Computed values

| Formula | Space group | experiment | Theory | Remark | top zone-centre optical mode [cm⁻¹] |
|---|---|---|---|---|---|
| Sr2ZnWO6 | Fm-3m | Sr2ZnWO6 (P21/c): highest zone-centre phonon 855 cm⁻¹ (powder, Raman) | DFT (PBE) | without LO-TO splitting | 833 |